DFT results

PBE0 run on InBAl2Sb4 in Pm (remark: doubtful: the step to a band edge, which was taken from another method's bands, may not hold here) finished: calculated direct band gap = 1.386 eV
WC run on YAl2Si2 (yttrium aluminum silicide) in P-3m1 finished: ΔEf = -0.41 eV atom⁻¹
GFN1-xTB (tight binding) run on rutile TiO2 in P42/mnm, -0.75% biaxial strain in the (001) plane finished: harmonic average of the effective mass of holes over crystal directions = 0.827 m₀, strain energy = 0.819 meV per atom, mean in-plane normal stress in the tension-positive convention = -1.900 GPa; vs lab value: unstrained TiO2 (anatase, I41/amd): hole mass 0.8 m_e (298 K)
PBE+D3(BJ) run on Ga2S2Se in P-3m1, under 0.5 GPa finished: electronic DOS in a window of about ±0.2 eV centered on the Fermi energy = 0.423 states/eV per atom
rev-vdW-DF2 run on TaW2ZrS8 (tantalum tungsten zirconium sulfide) in Pmm2 finished: calculated E_gap = 0.00 eV
GGA-PBE run on Ca3Ag3P2Bi in P-6 finished: atomic volume = 22.4 Å^3/atom
GGA-PBEsol run on NiAs-type TiSe in P63/mmc finished: electronic DOS in a window of about ±0.2 eV centered on the Fermi energy = 0.622 states/eV per atom, ⟨vF⟩ = 2.404 10⁵ m/s
GGA-PBE run on Ge3Hf3N8 in Imm2 finished: CBM effective mass = 0.21 m₀
GGA-PBEsol run on hexagonal diamond elemental silicon, biaxially strained by -2.25% in the (0001) plane, cell otherwise fixed (remark: without LO-TO splitting) finished: maximum zone-center phonon frequency (no LO-TO splitting) = 528 cm⁻¹; vs lab value: unstrained Si (4-layer polytype, P63/mmc): highest zone-centre phonon 516 cm⁻¹ (powder, Raman at room temperature)
HSE06 hybrid DFT run on rocksalt barium monosulfide in Fm-3m finished: calculated direct band gap = 3.174 eV; vs lab value: smallest direct gap 3.94 eV (NaCl type, single crystal, 2 K, direct gap at X point)
GGA-PBE run on Cs2PbGeCl6 in Fm-3m finished: calculated direct band gap = 1.251 eV
rSCAN run on Hf3C2 (hafnium carbide) in P63/mmc finished: electronic DOS in a window of about ±0.2 eV centered on the Fermi energy = 0.247 states/eV per atom
PET-OMat-S (machine-learned potential) run on A-gadolinium sesquioxide, biaxially strained by +2% in the (0001) plane, cell otherwise fixed finished: strain energy = 12.26 meV per atom, mean in-plane normal stress in the tension-positive convention = 6.425 GPa
GGA-PBE run on Sc2AlN3 (scandium aluminum nitride) in Immm finished: ΔEf = -1.58 eV atom⁻¹
GGA-PBE run on PbPt3S4 in Pmmm finished: electronic DOS in a window of about ±0.2 eV centered on the Fermi energy = 0.405 states/eV per atom
GGA-PBEsol run on ZnSnSe2 (zinc tin selenide) in Pm (remark: without LO-TO splitting) finished: maximum zone-center phonon frequency (no LO-TO splitting) = 210 cm⁻¹
PET-OMat-S+D3(BJ) (machine-learned potential) run on TaNbSb2 (tantalum niobium antimonide) in P1, Cm ordered phase finished: energy per atom referenced to the Pc atomic arrangement = -0.263 meV per atom
PET-OMat-S (machine-learned potential) run on NbV2In intermetallic in Ama2, (001) biaxial strain, ε = -1.5% finished: atomic volume = 16.5 Å^3/atom
GGA-PBEsol run on AuFeTe2 in Cm, +4.5% uniaxial strain along [100], other dimensions held finished: magnetic moment per atom = 0.00 μB/atom
GGA-PBEsol run on Cu2S in I41/amd, +2.25% biaxial strain in the (001) plane, other dimensions held (remark: doubtful) finished: strain energy = 8.532 meV per atom
HSE06@PBE run on Ge5SiN8 in I-4 finished: calculated direct band gap = 4.046 eV
DFT-LDA run on L12 MnPt3 in Pm-3m finished: electronic DOS in a window of about ±0.2 eV centered on the Fermi energy = 0.885 states/eV per atom, ⟨vF⟩ = 3.652 10⁵ m/s, degree of spin polarisation around EF = 35.40 %, largest local magnetic moment (spin contribution) = 3.483 μ_B; vs lab value: ordered moment 3.64 μB (Cu3Au type, for Mn)
DFT-LDA run on LuAuGe (lutetium gold germanide) in P63mc finished: atomic volume = 19.0 Å^3/atom; vs lab value: volume 19.68 Å³/atom (diffraction)
PBE+D3(BJ) run on W2SeTe3 in P3m1, (0001) biaxial strain, ε = -0.8% finished: strain energy = 1.718 meV per atom, mean in-plane normal stress in the tension-positive convention = -1.466 GPa